DFT results

Within r2SCAN+rVV10, ZrSnS3 (P21/m, no. 11) is found to have a pressure derivative of the band gap of -130 meV/GPa, a calculated bandgap volume deformation potential α_V of 3.83 eV, a calculated direct-gap volume deformation potential a_V of 2.95 eV and a bulk modulus of 29.5 GPa.
Within r2SCAN+U, Bi2NiScO6 (Pc) is found to have a pressure derivative of the band gap of -11.3 meV/GPa, a calculated bandgap volume deformation potential α_V of 1.58 eV, a calculated direct-gap volume deformation potential a_V of 1.42 eV, a logarithmic volume derivative of the magnetic moment of 0.86 and a bulk modulus of 140 GPa.
(NS2)(AsF6) (C2/m) was studied in r2SCAN+rVV10, where its pressure derivative of the band gap equals -94.1 meV/GPa, its calculated bandgap volume deformation potential α_V equals 1.76 eV, its calculated direct-gap volume deformation potential a_V equals 1.82 eV and its bulk modulus equals 18.7 GPa.
Ag(C6H6N4)(PF6) (P-1, no. 2) was studied in r2SCAN+rVV10, where its pressure derivative of the band gap equals -93.6 meV/GPa, its calculated bandgap volume deformation potential α_V equals 1.77 eV, its calculated direct-gap volume deformation potential a_V equals 1.70 eV and its bulk modulus equals 18.9 GPa.
Within r2SCAN+rVV10, Cs3Zr7BCl20 (R-3c) is found to have a pressure derivative of the band gap of 9.8 meV/GPa, a calculated bandgap volume deformation potential α_V of -0.23 eV, a calculated direct-gap volume deformation potential a_V of -0.42 eV and a bulk modulus of 23.2 GPa.
Within r2SCAN+rVV10, CaCd2Sb2 (P-3m1, no. 164) is found to have a pressure derivative of the band gap of 49.0 meV/GPa, a calculated bandgap volume deformation potential α_V of -2.28 eV, a calculated direct-gap volume deformation potential a_V of -2.54 eV and a bulk modulus of 46.5 GPa.
CsVF5 (C2/c, no. 15) was studied in r2SCAN+U, where its pressure derivative of the band gap equals -38.9 meV/GPa, its calculated bandgap volume deformation potential α_V equals 0.79 eV, its calculated direct-gap volume deformation potential a_V equals 0.86 eV, its logarithmic volume derivative of the magnetic moment equals 0.02 and its bulk modulus equals 20.2 GPa.
Within r2SCAN, AgSn4(PO4)6 (P-1, no. 2) is found to have a pressure derivative of the band gap of 44.9 meV/GPa, a calculated bandgap volume deformation potential α_V of -2.91 eV, a calculated direct-gap volume deformation potential a_V of -2.93 eV and a bulk modulus of 64.8 GPa.
Sr4Co3C5 (P-1, no. 2) was studied in r2SCAN, where its pressure derivative of the band gap equals -9.7 meV/GPa, its calculated bandgap volume deformation potential α_V equals 0.67 eV, its calculated direct-gap volume deformation potential a_V equals 1.12 eV, its logarithmic volume derivative of the magnetic moment equals 1.13 and its bulk modulus equals 68.9 GPa.
Within r2SCAN, Bi2In4S9 (P-3c1) is found to have a pressure derivative of the band gap of 16.9 meV/GPa, a calculated bandgap volume deformation potential α_V of -1.28 eV, a calculated direct-gap volume deformation potential a_V of -1.62 eV and a bulk modulus of 75.9 GPa.
AgCd2InSe4 (I-42m, no. 121) was studied in r2SCAN+rVV10, where its pressure derivative of the band gap equals 29.6 meV/GPa, its calculated bandgap volume deformation potential α_V equals -1.60 eV, its calculated direct-gap volume deformation potential a_V equals -1.60 eV and its bulk modulus equals 54.1 GPa.
Within r2SCAN+rVV10, C11H6O4 (P-1, no. 2) is found to have a pressure derivative of the band gap of -80.6 meV/GPa, a calculated bandgap volume deformation potential α_V of 1.16 eV, a calculated direct-gap volume deformation potential a_V of 0.82 eV and a bulk modulus of 14.5 GPa.
Within r2SCAN+rVV10, C14H12N2O4Pb (P-1, no. 2) is found to have a pressure derivative of the band gap of -65.1 meV/GPa, a calculated bandgap volume deformation potential α_V of 0.99 eV, a calculated direct-gap volume deformation potential a_V of 1.06 eV and a bulk modulus of 15.2 GPa.
Within r2SCAN+rVV10, AgSnAsSe3 (P21/m) is found to have a pressure derivative of the band gap of -54.7 meV/GPa, a calculated bandgap volume deformation potential α_V of 1.35 eV, a calculated direct-gap volume deformation potential a_V of 0.88 eV and a bulk modulus of 24.7 GPa.
Zn3BeSe4 (I-42m, no. 121) was studied in r2SCAN, where its pressure derivative of the band gap equals 70.6 meV/GPa, its calculated bandgap volume deformation potential α_V equals -4.85 eV, its calculated direct-gap volume deformation potential a_V equals -4.85 eV and its bulk modulus equals 68.7 GPa.
PbO (Aem2, no. 39) was studied in r2SCAN+rVV10, where its pressure derivative of the band gap equals -67.4 meV/GPa, its calculated bandgap volume deformation potential α_V equals 1.88 eV, its calculated direct-gap volume deformation potential a_V equals 2.85 eV and its bulk modulus equals 27.9 GPa. As measured, PbO (phase not stated) has a bulk modulus of 23.1 GPa.
Within r2SCAN+rVV10, VSbSe3 (Pnma) is found to have a pressure derivative of the band gap of 1.3 meV/GPa, a calculated bandgap volume deformation potential α_V of -0.04 eV, a calculated direct-gap volume deformation potential a_V of -0.16 eV, a logarithmic volume derivative of the magnetic moment of 0.21 and a bulk modulus of 32.9 GPa.
mullite-type Bi2Fe4O9 was studied in r2SCAN+U, where its pressure derivative of the band gap equals -10.4 meV/GPa, its calculated bandgap volume deformation potential α_V equals 0.91 eV, its calculated direct-gap volume deformation potential a_V equals 0.78 eV, its logarithmic volume derivative of the magnetic moment equals 0.06 and its bulk modulus equals 87.0 GPa. In the lab, it shows a bulk modulus of 74 GPa (X-ray diffraction in a diamond anvil cell).
BaAu2SnSe4 (C2221) was studied in r2SCAN+rVV10, where its pressure derivative of the band gap equals -131 meV/GPa, its calculated bandgap volume deformation potential α_V equals 4.06 eV, its calculated direct-gap volume deformation potential a_V equals 3.21 eV and its bulk modulus equals 30.9 GPa.
Within r2SCAN, Ca2AgSbS4 (Fmm2, no. 42) is found to have a pressure derivative of the band gap of -87.6 meV/GPa, a calculated bandgap volume deformation potential α_V of 4.51 eV, a calculated direct-gap volume deformation potential a_V of 4.51 eV and a bulk modulus of 51.4 GPa.
La2MnZnAs2O2 (P-4m2, no. 115) was studied in r2SCAN, where its pressure derivative of the band gap equals -5.9 meV/GPa, its calculated bandgap volume deformation potential α_V equals 0.43 eV, its calculated direct-gap volume deformation potential a_V equals 2.20 eV, its logarithmic volume derivative of the magnetic moment equals 0.28 and its bulk modulus equals 73.5 GPa.
Within r2SCAN, Al2S3 (R-3c) is found to have a pressure derivative of the band gap of 6.8 meV/GPa, a calculated bandgap volume deformation potential α_V of -0.72 eV, a calculated direct-gap volume deformation potential a_V of -1.18 eV and a bulk modulus of 106 GPa.
MnGe2O6 (P42/mnm, no. 136) was studied in r2SCAN+U, where its pressure derivative of the band gap equals 32.6 meV/GPa, its calculated bandgap volume deformation potential α_V equals -8.04 eV, its calculated direct-gap volume deformation potential a_V equals -8.04 eV, its logarithmic volume derivative of the magnetic moment equals 0.46 and its bulk modulus equals 247 GPa.
Within r2SCAN+rVV10, 2H-VSe2 (P63/mmc, no. 194) is found to have a pressure derivative of the band gap of -62.5 meV/GPa, a calculated bandgap volume deformation potential α_V of 1.97 eV, a calculated direct-gap volume deformation potential a_V of -0.22 eV, a logarithmic volume derivative of the magnetic moment of 0.43 and a bulk modulus of 31.5 GPa. In experiments on VSe2 (1T trigonal, P-3m1), the bulk modulus is 46.5 GPa (300 K, high-pressure powder x-ray diffraction).
Within r2SCAN, Pb3P4O13 (P-1) is found to have a pressure derivative of the band gap of 48.0 meV/GPa, a calculated bandgap volume deformation potential α_V of -2.77 eV and a bulk modulus of 57.6 GPa.
Within r2SCAN, KEuMo2O8 (P-1, no. 2) is found to have a pressure derivative of the band gap of 44.3 meV/GPa, a calculated bandgap volume deformation potential α_V of -2.26 eV, a calculated direct-gap volume deformation potential a_V of -2.16 eV, a logarithmic volume derivative of the magnetic moment of 0.07 and a bulk modulus of 51.1 GPa.
Within r2SCAN+U, ZnCoSnF6 (P312) is found to have a pressure derivative of the band gap of -82.3 meV/GPa, a calculated bandgap volume deformation potential α_V of 6.09 eV, a calculated direct-gap volume deformation potential a_V of 6.28 eV, a logarithmic volume derivative of the magnetic moment of 0.00 and a bulk modulus of 74.0 GPa.
Within r2SCAN+rVV10, InNF (C2/m, no. 12) is found to have a pressure derivative of the band gap of -214 meV/GPa, a calculated bandgap volume deformation potential α_V of 1.63 eV, a calculated direct-gap volume deformation potential a_V of 4.96 eV and a bulk modulus of 7.6 GPa.
Within r2SCAN, ThTi2O6 (C2/m, no. 12) is found to have a pressure derivative of the band gap of 6.2 meV/GPa, a calculated bandgap volume deformation potential α_V of -0.99 eV, a calculated direct-gap volume deformation potential a_V of -1.54 eV and a bulk modulus of 161 GPa.
Within r2SCAN+U, K3CrF6 (Fm-3m) is found to have a pressure derivative of the band gap of 33.8 meV/GPa, a calculated bandgap volume deformation potential α_V of -1.48 eV, a calculated direct-gap volume deformation potential a_V of -1.48 eV, a logarithmic volume derivative of the magnetic moment of 0.03 and a bulk modulus of 43.9 GPa.
Within r2SCAN, SrNF (C2/m, no. 12) is found to have a pressure derivative of the band gap of -10.8 meV/GPa, a calculated bandgap volume deformation potential α_V of 0.75 eV, a calculated direct-gap volume deformation potential a_V of 0.01 eV, a logarithmic volume derivative of the magnetic moment of 0.51 and a bulk modulus of 69.2 GPa.
Within r2SCAN+U, BaZnMnF7 (P21/c, no. 14) is found to have a pressure derivative of the band gap of -28.3 meV/GPa, a calculated bandgap volume deformation potential α_V of 1.74 eV, a calculated direct-gap volume deformation potential a_V of 1.81 eV, a logarithmic volume derivative of the magnetic moment of 0.08 and a bulk modulus of 61.6 GPa.